Computed values

At the PBEsol level, KLiSnN2 (P-4m2) (+0.5% biaxial strain in the (100) plane) shows a lowest optical phonon frequency at Γ (imaginary shown as negative) of 87.96 cm-1.

At the PBEsol level, potassium yttrium tetrafluoride (R-3m, no. 166) shows an electron effective mass m* of 0.55 m_e.

At the LDA level, copper monoselenide (P6_3mc, no. 186) shows a cell volume per atom of 19.4 Å³ per atom. As measured, CuSe (P63/mmc) has a volume of 19.31 Å³/atom (diffraction).

According to PBE, Mn2FePtZn4 (Pmmm) (+1% uniaxial strain along [100]) has a net spin moment of 1.10 μ_B/atom.

According to LDA, the Ru-Co-Ni-Al compound RuCoNi2Al4 (R-3m, no. 166) has a computed energy gap of 0.00 eV.

According to PET-MAD-S 1.6 (machine-learned potential), Al2 As1 P1 (R3m, no. 160) (+3% biaxial strain in the (0001) plane) has a strain energy per atom of 19.04 meV per atom and a mean in-plane stress (negative in compression) of 4.530 GPa.

At the r2SCAN+rVV10 level, C1 Mo1 N1 Zr1 (P3m1, no. 156) (+1.5% uniaxial strain along [0001]) shows a computed energy gap of 0.00 eV.

At the LDA level, the Au-Cu-Sn compound AuCuSn2 (R3, no. 146) (remark: doubtful: it includes the strain energy of another functional's geometry) shows a formation energy of -0.14 eV/atom.